Computed values

Crystal	Symmetry	System	Method	Remark	Result	experiment
MgCd3SeTe2S	Pm	-	DFT-HSE06	-	calculated E_gap 1.23 eV	-
ordered YTe0.5Se1.5	P-4m2	-	DFT-HSE06	doubtful: it includes the strain energy of another functional's geometry	E_f -1.64 eV/atom	-
Pb2TiS3Se3	P3m1	-	PBEsol+DMFT	-	max. long-lived d moment (PM state) 0.039 μ_B; largest unscreened (instantaneous) d-shell local moment 1.424 μ_B; quasi-particle mass in units of the bare band mass 1.008	-
chalcopyrite CdSnSb2	-	(100)-plane biaxial strain: -2.4%	DFT-HSE06	-	atomic volume 33.9 A^3/atom	-
La2InSbTe6	Cm	-	DFT (LDA)	doubtful: the gap is so narrow that the bands may be inverted	hole eff. mass (directional harmonic avg.) 0.321 m_0	-
ZrSnPtS6	P3m1	-	r2SCAN+rVV10	-	atomic volume 21.5 A^3/atom	-
monoclinic HfO2	P21/c	under an applied pressure of 2 GPa	DFT-HSE06	-	calculated E_gap 5.70 eV	HfO2 (monoclinic, P21/c) at ambient pressure: band gap = 6.0 eV (approximate)
LaSi2NbO8	I-4	-	PET-OMat-S+D3(BJ) (machine-learned potential)	-	lowest Γ-point phonon frequency excluding acoustic modes (imaginary reported as negative) 103.1 cm⁻¹; orientation-averaged phonon thermal conductivity at 300 K 3.349 W/m·K; lattice contribution to the thermal conductivity normal to the c axis at 300 K 4.060 W/m·K; κL,c(300 K) 1.926 W/m·K; direction-averaged lattice contribution to the thermal conductivity at 300 K with every element isotopically pure 3.351 W/m·K	-
ErZrTi2P2	I4mm	-	HSE12s	-	N(E) within ~0.2 eV of EF 1.006 states/eV per atom; spin polarisation near the Fermi level -69.88 %; largest local spin magnetic moment μ_spin 2.715 μ_B	-
In2GaAlP4	Cm	-	M06	-	calculated E_gap 2.25 eV	Al0.25Ga0.25In0.5P (alloy, F-43m): band gap = 2.25 eV (disordered alloy, at direct-indirect crossover composition)
BaIrRhO6	P312	+1% uniaxial deformation along [0001], cell otherwise fixed	DFT-HSE06	without LO-TO splitting	ω_max(Γ) 722 cm⁻¹	-
BaMnAs	P4/nmm	-	DFT-HSE06	doubtful: it relaxed to a cell whose proportions differ from the given one's by over 8%	second-order elastic constant C13 9.89 GPa; second-order elastic constant C33 25.38 GPa; second-order elastic constant C44 6.83 GPa; largest local spin magnetic moment μ_spin 4.393 μ_B; Poisson's ratio (Voigt–Reuss–Hill average) 0.238	-
Ta2VC2	R-3m	-	DFT-r2SCAN	-	a 3.085 angstrom; lattice constant c 21.61 angstrom; mass per unit volume 12.21 g/cc; mean distance to the closest neighbouring atom 2.140 angstrom	a = 3.045, c = 21.81 Å (tetradymite type)
HfNiAl5	P4/mmm	-	DFT-HSE06	-	N(E) within ~0.2 eV of EF 0.229 states/eV per atom	-
scheelite-type CaMoO4	-	-	revTPSS	doubtful: it includes the strain energy of another functional's geometry	E_f -2.48 eV/atom	formation enthalpy = -369.5 kcal/mol (298 K)
CsCl-type YZn	-	under an applied pressure of 2 GPa	DFT-r2SCAN	-	atomic volume 21.9 A^3/atom	YZn (Pm-3m) at ambient pressure: volume = 22.90 Å³/atom (diffraction)